DFT results

ordered Sn0.5Si0.5O2 (P-42_1m) | DFT (PBE) | cell volume per atom 10.3 Å3/atom
Al2NP (P-6m2) | MACE-MPA-0+D3(BJ) (machine-learned potential) (remark: doubtful: it relaxed to a cell whose proportions differ from the given one's by over 8%) | cell volume per atom 17.0 Å3/atom
GaAlO3 (R3c) | SevenNet-l3i5 (machine-learned potential) | cell volume per atom 9.4 Å3/atom
Mg2ScV (Pmmm), no spin | PW91 | cell volume per atom 19.8 Å3/atom
In2GaAl3N6 (P31m), P31m ordered phase, 67% dissimilar pairs | PET-MAD-S 1.6+D3(BJ) (machine-learned potential) | cell volume per atom 12.1 Å3/atom
ordered Hf0.5Zr0.5O2 (R-3m) | optB88-vdW | cell volume per atom 10.9 Å3/atom
ordered CdSe0.25Te0.75 (I-42m) | DFT (PBE) | cell volume per atom 34.7 Å3/atom
NiFe (P4/nmm), initial space group Cmme | PET-OMat-S (machine-learned potential) | cell volume per atom 11.2 Å3/atom; vs measured: NiFe (P4/mmm): volume 11.49 Å³/atom (diffraction)